Ba2ZrTiO6 in P4mm, started as Cm / GW (G0W0 from PBE) / theoretical bandgap 3.92 eV [experiment: Ba2ZrTiO6 (alloy, Pm-3m): band gap = 3.3 eV (diffuse reflectance)]
ordered Si0.5Ge0.5 in Cm, no. 8 / DFT (PBE) / theoretical bandgap 0.51 eV [experiment: Si0.5Ge0.5 (alloy, amorphous): optical gap = 1.45 eV (film, hydrogenated a-Si,Ge:H, about 50 at.% Ge, glow discharge, Tauc plot)]
antifluorite Li2Te in Fm-3m, +0.75% uniaxial strain along [001] / PBEsol+D3(BJ) / theoretical bandgap 2.60 eV
PtIrCoRuSi8 in Pmm2, no. 25, under biaxial strain of +2.4% in the (001) plane, other dimensions fixed / DFT (r2SCAN) / theoretical bandgap 0.00 eV
SnSiS2Se2, nanosheet / DFT (r2SCAN) / theoretical bandgap 0.46 eV
InSe in Pnnm / DFT (PBEsol) / theoretical bandgap 0.28 eV [experiment: InSe (γ, R3m): band gap = 1.25 eV (single crystal, 298 K, PL peak energy, exfoliated multilayer flake about 20 nm thick, photoluminescence)]
Ti2PbBaO6 in P4mm, no. 99 / PW91 (remark: doubtful: it relaxed to a cell whose proportions differ from the given one's by over 8%) / theoretical bandgap 1.78 eV
ZnMgSSe in R3m, no. 160 / hybrid DFT (HSE06) / theoretical bandgap 1.46 eV
AlGaO3 in P2_1, no. 4, +0.75% [100] uniaxial strain / HSE06@PBE / theoretical bandgap 5.15 eV [experiment: AlGaO3 (alloy, R-3c): band gap = 6.45 eV (film, XPS energy-loss onset)]
ordered AlP0.6As0.4 in I-4m2, no. 119 / HSEsol / theoretical bandgap 2.05 eV
GeBi3SbTe7 in P3m1, no. 156 / rev-vdW-DF2 / theoretical bandgap 0.32 eV
MgCr2O4 in Fd-3m, at 5 GPa / r2SCAN+rVV10 / theoretical bandgap 2.00 eV [experiment: MgCr2O4 (Fd-3m): optical gap = 1.95 eV (nanostructure, diffuse reflectance)]
cubic strontium zirconate / GW (G0W0 from PBE) / theoretical bandgap 4.98 eV
ordered Sn0.5Si0.5C in P6_3mc, no. 186 / HSE06@PBE / theoretical bandgap 2.44 eV
Si3CO8 in C2, no. 5 / DFT (PBE) / theoretical bandgap 5.96 eV
NaTl-type ZnLi in Fd-3m, no. 227 / WC / theoretical bandgap 0.00 eV
CSiO4 in Cmmm / DFT (PBEsol) (remark: doubtful) / theoretical bandgap 2.18 eV
ordered Al0.5Ga0.5As in P3m1, no. 156 / GW (G0W0 from PBE) / theoretical bandgap 1.52 eV
La2Na2Si3O10 in I4/mmm, no. 139, -0.8% (001) biaxial strain / B3LYP / theoretical bandgap 4.70 eV
vacancy-ordered double perovskite rubidium hexabromostannate in Fm-3m, no. 225, -2.25% (001) biaxial strain / DFT (PBEsol) / theoretical bandgap 0.93 eV
ScRhLi2O4 in P-3m1, no. 164 / optB88-vdW / theoretical bandgap 1.12 eV
titanium orthosilicate in P2, no. 3, under biaxial strain of +3% in the (100) plane, other dimensions fixed / DFT-LDA / theoretical bandgap 3.81 eV
Au4HfS4 in I-42m / WC / theoretical bandgap 0.00 eV
Ba2Ag2PBi in P-6m2 / optB88-vdW / theoretical bandgap 0.00 eV